Calculated properties

With r2SCAN, we obtain for the lithium cobalt iron sulfide LiCo<sub>2</sub>FeS<sub>4</sub> (space group #82) a maximum magnetic moment on an individual atom of 3.43 Bohr magnetons, a spontaneous magnetization of 0.08 T and an energy of the lowest non-ferromagnetic order relative to the ferromagnetic state of -316 meV per magnetic atom.
Calculations on the silver palladium zirconium fluoride AgPdZr<sub>2</sub>F<sub>11</sub> (space group #12) with r2SCAN yield a maximum magnetic moment on an individual atom of 1.47 Bohr magnetons, a spontaneous magnetization of 0.00 T and an energy of the lowest non-ferromagnetic order relative to the ferromagnetic state of -4 meV per magnetic atom.
Calculations on the rubidium sodium lead fluoride Rb<sub>2</sub>NaPbF<sub>6</sub> (space group #225) with r2SCAN yield a maximum magnetic moment on an individual atom of 0.17 Bohr magnetons, a spontaneous magnetization of 0.00 T and an energy of the lowest non-ferromagnetic order relative to the ferromagnetic state of -2 meV per magnetic atom.
Calculations on the tungsten ruthenium gallium antimonide W<sub>2</sub>Ru<sub>4</sub>GaSb (space group #123) with r2SCAN yield a maximum magnetic moment on an individual atom of 0.57 Bohr magnetons, a spontaneous magnetization of 0.10 T, a magnitude of the spin polarisation of the Fermi-level density of states of 39 % and an energy of the lowest non-ferromagnetic order relative to the ferromagnetic state of 6 meV per magnetic atom.
Calculations on Ag3Co2F7 (space group P1) with r2SCAN+U yield a maximum magnetic moment on an individual atom of 2.62 Bohr magnetons, a spontaneous magnetization of 0.00 T and an energy of the lowest non-ferromagnetic order relative to the ferromagnetic state of -6 meV per magnetic atom.
Calculations on the silver vanadium sulfide AgV<sub>3</sub>S<sub>6</sub> (space group #2) with r2SCAN (remark: the magnetic order is undecided) yield a maximum magnetic moment on an individual atom of 1.36 Bohr magnetons, a spontaneous magnetization of 0.24 T, a magnitude of the spin polarisation of the Fermi-level density of states of 100 % and an energy of the lowest non-ferromagnetic order relative to the ferromagnetic state of 1 meV per magnetic atom.
With PBE0, we obtain for rutile palladium(II) fluoride a maximum magnetic moment on an individual atom of 1.44 Bohr magnetons, a spontaneous magnetization of 0.00 T and an energy of the lowest non-ferromagnetic order relative to the ferromagnetic state of -73 meV per magnetic atom.
With r2SCAN, we obtain for RaReO3 (space group Pm-3m) a maximum magnetic moment on an individual atom of 1.22 Bohr magnetons, a spontaneous magnetization of 0.00 T and an energy of the lowest non-ferromagnetic order relative to the ferromagnetic state of -411 meV per magnetic atom.
Calculations on Co2HfIn (space group Fm-3m) with r2SCAN yield a maximum magnetic moment on an individual atom of 1.38 Bohr magnetons, a spontaneous magnetization of 0.00 T, a magnitude of the spin polarisation of the Fermi-level density of states of 0.0 % and an energy of the lowest non-ferromagnetic order relative to the ferromagnetic state of -88 meV per magnetic atom.
Calculations on the sodium iron palladium fluoride NaFePdF<sub>6</sub> (space group #146) with r2SCAN+U yield a maximum magnetic moment on an individual atom of 4.06 Bohr magnetons, a spontaneous magnetization of 0.00 T and an energy of the lowest non-ferromagnetic order relative to the ferromagnetic state of -42 meV per magnetic atom.
With r2SCAN+U, we obtain for the cobalt manganese oxide CoMn<sub>3</sub>O<sub>4</sub> (space group #6) (remark: the magnetic order is undecided) a maximum magnetic moment on an individual atom of 4.01 Bohr magnetons, a spontaneous magnetization of 0.23 T and an energy of the lowest non-ferromagnetic order relative to the ferromagnetic state of -128 meV per magnetic atom.
Calculations on the europium iridium boride EuIr<sub>2</sub>B<sub>2</sub> (space group #70) with PBE yield a maximum magnetic moment on an individual atom of 6.64 Bohr magnetons, a spontaneous magnetization of 1.05 T, a magnitude of the spin polarisation of the Fermi-level density of states of 66 % and an energy of the lowest non-ferromagnetic order relative to the ferromagnetic state of 7 meV per magnetic atom.
With r2SCAN, we obtain for the manganese iron gallium carbide Mn<sub>2</sub>FeGaC (space group #12) a maximum magnetic moment on an individual atom of 2.95 Bohr magnetons, a spontaneous magnetization of 0.00 T, a magnitude of the spin polarisation of the Fermi-level density of states of 0.0 % and an energy of the lowest non-ferromagnetic order relative to the ferromagnetic state of -48 meV per magnetic atom.
Experiment gives MnO (Fm-3m) an ordered moment of 5 μB (for Mn, neutron diffraction). Calculations on MnO (space group F-43m) with r2SCAN+U yield a maximum magnetic moment on an individual atom of 3.99 Bohr magnetons, a spontaneous magnetization of 0.00 T and an energy of the lowest non-ferromagnetic order relative to the ferromagnetic state of -177.5 meV per magnetic atom.
Calculations on the lithium nickel rhodium oxide Li<sub>3</sub>Ni<sub>2</sub>RhO<sub>6</sub> (space group #12) with r2SCAN (remark: the magnetic order is undecided) yield a maximum magnetic moment on an individual atom of 1.07 Bohr magnetons, a spontaneous magnetization of 0.22 T, a magnitude of the spin polarisation of the Fermi-level density of states of 100 % and an energy of the lowest non-ferromagnetic order relative to the ferromagnetic state of 2 meV per magnetic atom.
With r2SCAN+rVV10, we obtain for NbUO<sub>4</sub>Cl<sub>2</sub> (space group #11) a maximum magnetic moment on an individual atom of 0.84 Bohr magnetons, a spontaneous magnetization of 0.00 T and an energy of the lowest non-ferromagnetic order relative to the ferromagnetic state of -1 meV per magnetic atom.
When Gd3Co11B4 (P6/mmm) is measured, the saturation moment per atom is 0.605 μB. With r2SCAN, we obtain for the gadolinium cobalt boride Gd<sub>3</sub>Co<sub>11</sub>B<sub>4</sub> (space group #191) (remark: the magnetic order is undecided) a maximum magnetic moment on an individual atom of 7.30 Bohr magnetons, a spontaneous magnetization of 0.58 T, a magnitude of the spin polarisation of the Fermi-level density of states of 50 % and an energy of the lowest non-ferromagnetic order relative to the ferromagnetic state of -55 meV per magnetic atom.
With r2SCAN, we obtain for EuH2B2O5 (space group P31m) (remark: the magnetic order is undecided) a maximum magnetic moment on an individual atom of 6.84 Bohr magnetons, a spontaneous magnetization of 1.00 T and an energy of the lowest non-ferromagnetic order relative to the ferromagnetic state of 0.0 meV per magnetic atom.
With r2SCAN+rVV10, we obtain for the copper cobalt sulfide Cu<sub>2</sub>CoS<sub>2</sub> (space group #119) a maximum magnetic moment on an individual atom of 2.12 Bohr magnetons, a spontaneous magnetization of 0.00 T and an energy of the lowest non-ferromagnetic order relative to the ferromagnetic state of -59 meV per magnetic atom.
Calculations on the calcium manganese ruthenium oxide Ca<sub>2</sub>MnRuO<sub>6</sub> (space group #14) with r2SCAN+U yield a maximum magnetic moment on an individual atom of 3.18 Bohr magnetons, a spontaneous magnetization of 0.10 T, a magnitude of the spin polarisation of the Fermi-level density of states of 100 % and an energy of the lowest non-ferromagnetic order relative to the ferromagnetic state of -125 meV per magnetic atom.
Calculations on the nickel technetium oxide NiTcO<sub>3</sub> (space group #148) with r2SCAN+rVV10 (remark: the magnetic order is undecided) yield a maximum magnetic moment on an individual atom of 1.54 Bohr magnetons, a spontaneous magnetization of 0.00 T and an energy of the lowest non-ferromagnetic order relative to the ferromagnetic state of -228.2 meV per magnetic atom.
With r2SCAN+U, we obtain for ErCrO4 (space group I41/a) (remark: 4f moments left out; the magnetic order is undecided) a maximum magnetic moment on an individual atom of 0.80 Bohr magnetons, a spontaneous magnetization of 0.00 T and an energy of the lowest non-ferromagnetic order relative to the ferromagnetic state of -1 meV per magnetic atom.
As measured, CuO (C2/c) has an ordered moment of 0.64 μB (for Cu). Calculations on CuO (copper(II) oxide) (space group #84) with r2SCAN yield a maximum magnetic moment on an individual atom of 0.62 Bohr magnetons, a spontaneous magnetization of 0.29 T and a magnitude of the spin polarisation of the Fermi-level density of states of 8 %.
With r2SCAN+U, we obtain for the barium chromium fluoride BaCrF<sub>4</sub> (space group #12) (remark: the magnetic order is undecided) a maximum magnetic moment on an individual atom of 3.03 Bohr magnetons, a spontaneous magnetization of 0.44 T and an energy of the lowest non-ferromagnetic order relative to the ferromagnetic state of 0.0 meV per magnetic atom.
Calculations on NiPt(BO3)2 (space group R-3) with PBE yield a maximum magnetic moment on an individual atom of 1.58 Bohr magnetons, a spontaneous magnetization of 0.00 T and an energy of the lowest non-ferromagnetic order relative to the ferromagnetic state of -1 meV per magnetic atom.
Calculations on Mn6PdAu2 (space group Immm) with r2SCAN yield a maximum magnetic moment on an individual atom of 3.97 Bohr magnetons, a spontaneous magnetization of 0.00 T, a magnitude of the spin polarisation of the Fermi-level density of states of 0.0 % and an energy of the lowest non-ferromagnetic order relative to the ferromagnetic state of -344 meV per magnetic atom.
With r2SCAN, we obtain for Li3CuF6 (space group P21/c) a maximum magnetic moment on an individual atom of 1.22 Bohr magnetons, a spontaneous magnetization of 0.25 T and an energy of the lowest non-ferromagnetic order relative to the ferromagnetic state of 1 meV per magnetic atom.
Calculations on the silver titanium fluoride Ag<sub>2</sub>TiF<sub>8</sub> (space group #2) with r2SCAN+U yield a maximum magnetic moment on an individual atom of 0.50 Bohr magnetons, a spontaneous magnetization of 0.00 T and an energy of the lowest non-ferromagnetic order relative to the ferromagnetic state of -23.6 meV per magnetic atom.
With r2SCAN+U, we obtain for the sodium manganese technetium oxide Na<sub>2</sub>MnTcO<sub>4</sub> (space group #10) (remark: the magnetic order is undecided) a maximum magnetic moment on an individual atom of 4.16 Bohr magnetons, a spontaneous magnetization of 0.00 T and an energy of the lowest non-ferromagnetic order relative to the ferromagnetic state of -74 meV per magnetic atom.
Calculations on Li<sub>3</sub>FeN<sub>2</sub> (lithium iron nitride) (space group #72) with HSE06 yield a maximum magnetic moment on an individual atom of 3.38 Bohr magnetons and a spontaneous magnetization of 0.00 T.
With r2SCAN, we obtain for ScCrO2F2 (space group I41md) a maximum magnetic moment on an individual atom of 2.34 Bohr magnetons, a spontaneous magnetization of 0.00 T and an energy of the lowest non-ferromagnetic order relative to the ferromagnetic state of -33 meV per magnetic atom.
When CaFe2O4 (Pnma) is measured, the ordered moment is 4 μB (for Fe, 4.2 K). With PBE, we obtain for CaFe<sub>2</sub>O<sub>4</sub> (calcium ferrite) (space group #141) a maximum magnetic moment on an individual atom of 3.62 Bohr magnetons, a spontaneous magnetization of 0.00 T and an energy of the lowest non-ferromagnetic order relative to the ferromagnetic state of -161 meV per magnetic atom.